Compound & Symmetry & Case & Theory & Remark & Result & experiment \\
\hline
HfRhPtSi & I-4m2 & - & GGA-PBEsol & doubtful: the cell is unstable against strain in DFT & C11 215.4 GPa; C12 253.1 GPa; C13 173.5 GPa; C33 319.9 GPa; C44 39.27 GPa & - \\
L21 VNi2Al & - & - & PET-OMat-S (machine-learned potential) & - & enthalpy of formation -0.39 eV atom⁻¹ & - \\
SrTa2Si2C & #123 & at the lattice parameters of SrMo2Si2C & r²SCAN & - & avg. NN distance r_NN 2.299 angstrom; average Ta-site bond length (2 nearest neighbors) 2.107 angstrom & - \\
MgRh5 & #155 & - & PET-OMat-S (machine-learned potential) & - & average volume per atom 14.4 Å³/atom & - \\
kesterite copper zinc tin sulfide & - & - & r²SCAN & without LO-TO splitting & highest phonon wavenumber at q = 0 (without LO–TO splitting) 344 cm⁻¹ & highest zone-centre phonon = 352 cm⁻¹ (single crystal, polarised Raman scattering) \\
CdInSbSe & #160 & - & r²SCAN & doubtful: the gap is so narrow that the bands may be crossed or inverted & calculated band gap 0.12 eV & - \\
ilmenite-type magnesium metatitanate & - & uniaxially strained by -1.5% along [0001] & vdW-DF-cx & - & calculated band gap 3.63 eV & unstrained MgTiO3 (R-3): band gap = 3.7 eV (298 K) \\
VRhGe & #216 & - & LAK & - & calculated band gap 0.77 eV & - \\
Ni4MgSb & #12 & - & r²SCAN & without LO-TO splitting & highest phonon wavenumber at q = 0 (without LO–TO splitting) 363 cm⁻¹ & - \\
Ti2TaW3 & #156 & - & GGA-PBEsol & - & electrical resistivity at 300 K 18.2 μΩ cm & - \\
Ti4RhPd & P4/mmm & - & GGA-PBEsol & - & lowest zone-center optical phonon frequency (negative if imaginary) 104.5 cm⁻¹ & - \\
MgHg2ZnTe4 & #156 & at the lattice parameters of CdHg2ZnTe4 & HSE06 & - & calculated E_g (direct) 0.819 eV & - \\
VW3 & #123 & - & GGA-PBEsol & - & electrical resistivity at 300 K 4.2 μΩ cm & - \\
Zr4Sc2C3 & C2/m & - & BEEF-vdW & - & average volume per atom 17.3 Å³/atom & - \\
LaCo2Ge2 & #139 & - & HSEsol & - & average volume per atom 16.3 Å³/atom & - \\
LaCuMnGe2 & #119 & - & r²SCAN & without LO-TO splitting & highest phonon wavenumber at q = 0 (without LO–TO splitting) 246 cm⁻¹ & - \\
Pt3Ge2 & #164 & at the lattice parameters of Rh3Ge2 & GAM & - & density of states N(E) averaged over approximately E_F ± 0.2 eV 0.629 states/eV per atom & - \\
Ta4ZrRh & #123 & - & r²SCAN & - & mass per unit volume 14.13 g/cm3; avg. NN distance r_NN 2.831 angstrom; a 3.269 angstrom; c 10.09 angstrom; mean distance between the Ta site and its first-shell neighbors 2.991 angstrom & - \\
Cd2ZnF6 & P-3m1 & - & r²SCAN & without LO-TO splitting & highest phonon wavenumber at q = 0 (without LO–TO splitting) 502 cm⁻¹ & - \\
barium calcium tungstate & #87 & - & GGA-PBEsol & - & compression modulus 123 GPa & - \\
InAl3AsSb3 & #160 & - & GGA-PBEsol & - & CBM effective mass 0.14 m_e & - \\
CrMoNi8 & #83 & - & HSE06 & without LO-TO splitting & highest phonon wavenumber at q = 0 (without LO–TO splitting) 281 cm⁻¹ & - \\
Ag2Al2Se3Te & #5 & - & r²SCAN & - & ε_∞ (isotropic average) 6.492; isotropically averaged refractive index n(λ → ∞) 2.548 & - \\
CuAl3 & #13 & - & r²SCAN & - & EPC constant λ 0.390; electronic mean free path ℓ at room temperature 15.39 nm & - \\
SrPb3O4 & #107 & - & r²SCAN & without LO-TO splitting & highest phonon wavenumber at q = 0 (without LO–TO splitting) 484 cm⁻¹ & - \\
Mo & Im-3m & +1% uniaxial strain along [110] & revTPSS & - & density of states N(E) averaged over approximately E_F ± 0.2 eV 0.612 states/eV per atom; average Fermi velocity 7.982 10⁵ m/s; direction-averaged ω_p 8.536 eV; (ρλ)_avg over directions 6.199 10⁻¹⁶ Ω m² & Mo (Im-3m): product of resistivity and mean free path = 6.2 10⁻¹⁶ Ω m² (film, 295 K, by Fuchs' model, Fuchs-Sondheimer fit of resistivity against thickness); unstrained Mo (Im-3m): plasma energy = 7.46 eV (Drude fit by eye to infrared optical constants) \\
K4ZnSb2 & #166 & - & HSE06 & - & calculated band gap 1.49 eV & - \\
L10 AgPd & P4/mmm & 1 + 1 superlattice & HSE12s & - & density of states N(E) averaged over approximately E_F ± 0.4 eV 0.288 states/eV per atom & - \\
Ca3ZnO4 & #65 & - & MACE-MPA-0 (machine-learned potential) & without LO-TO splitting & highest phonon wavenumber at q = 0 (without LO–TO splitting) 491 cm⁻¹ & - \\
hexagonal InGaO3 & #194 & biaxial ε_∥ = +0.8%, (11-20) plane & CAM-B3LYP & - & calculated band gap 6.27 eV & unstrained InGaO3 (β-Ga2O3 type, C2/m): band gap = 3.3 eV (approximate) \\
Ba4O3F2 & C2/m & - & r²SCAN & - & lowest zone-center optical phonon frequency (negative if imaginary) 50.55 cm⁻¹; direction-averaged lattice contribution to the thermal conductivity at room temperature 1.584 W m-1 K-1; average κ_L at room temperature (isotopically pure) 1.585 W m-1 K-1 & - \\
stannite Cu2ZnGeSe4 & I-42m & - & LDA & - & average volume per atom 20.8 Å³/atom & volume = 21.73 Å³/atom (diffraction) \\